{"formula": "Pt3Te2", "case": "two-dimensional structure, +2% biaxial strain in its plane", "xc": "revPBE", "work function Φ [eV]": 4.0}
{"formula": "AlB2-type MgB2", "sg": "P6/mmm", "experiment": "volume = 9.68 Å³/atom (diffraction)", "xc": "PET-OMat-S (machine-learned potential)", "cell volume per atom [A^3/atom]": 10}
{"formula": "Sn3MgO4", "sg": "P4mm", "xc": "PBE+D3(BJ)", "theoretical band gap [eV]": 1.0}
{"formula": "Cu2NF", "sg": "P-4m2", "case": "+3% biaxial strain in the (001) plane, other dimensions held", "xc": "PBE", "theoretical band gap [eV]": 0.0}
{"formula": "PtRh", "sg": "R-3m", "xc": "r²SCAN", "D(E) averaged from about 0.2 eV below to about 0.2 eV above EF [states/eV per atom]": 1.621, "Fermi-surface average of vF [10⁵ m/s]": 4.360}
{"formula": "Al4PSbAs2", "sg": "I-4", "xc": "PBEsol", "remark": "doubtful", "electron effective mass m* [m_0]": 0.28}
{"formula": "CrCdCa3O6", "sg": "R-3c", "xc": "PBE+U", "a [angstrom]": 9.273, "unit-cell parameter c [angstrom]": 11.23}
{"formula": "GaCuO2", "sg": "R3m", "case": "-1.5% biaxial strain in the (0001) plane", "xc": "MACE-MPA-0 (machine-learned potential)", "elastic strain energy [meV/atom]": 3.729, "mean in-plane stress σ∥ (positive = tensile) [GPa]": -2.955}